First-principles data

Formula & Symmetry & Case & observed & Method & Result \\
\hline
Li2GeTeO6 & R3 & - & band gap 4.65 eV (powder, diffuse reflectance) & HSEsol & computed smallest direct gap 3.179 eV \\
FeCo$_{2}$Ni & P4/mmm & ε_[100] = +1%, uniaxial & - & MEAM (force field) & volume 11 Å³ per atom \\